DFT results

BeZnO2 (space group I-42d, #122), (100) plane strained biaxially by +1.5%, remaining dimensions unchanged | r²SCAN | calculated band gap: 3.2 eV
MoRuAu (space group Fmm2, #42) | r²SCAN | calculated band gap: 0.0 eV
KrCl2 (space group P42/mnm, #136) | HSE06 | calculated band gap: 4.5 eV
Fr2MnI6 (space group Fm-3m, #225) | PBEsol+U | calculated band gap: 0.0 eV
TiGe (space group Cmcm, #63) | TM | calculated band gap: 0.0 eV
Sr2Au3Pb (space group R-3m, #166) | HSE06 | calculated band gap: 0.0 eV
GeSn3O8 (space group Pmmm, #47), at the lattice parameters of HfSn3O8 | HSE06 | calculated band gap: 1.9 eV
GeSi7C2 (space group R3m), -3% biaxial strain in the (0001) plane | PBEsol | calculated band gap: 0.0 eV
BaB2HfO6 (space group R-3, #148) | DSH | calculated band gap: 8.6 eV
ScAl2N3 (space group I-4m2), +2% uniaxial strain along [001], other dimensions held | DD-RSH-CAM | calculated band gap: 4.3 eV
Ga2AlP3 (space group P3m1, #156), biaxial ε_∥ = -1%, (0001) plane | mTASK | calculated band gap: 2.6 eV
MgZnO2 (space group R3m, #160) | HSE06@PBE | calculated band gap: 3.5 eV [measured: MgZnO2 (alloy, P63mc): band gap = 4.5 eV (film)]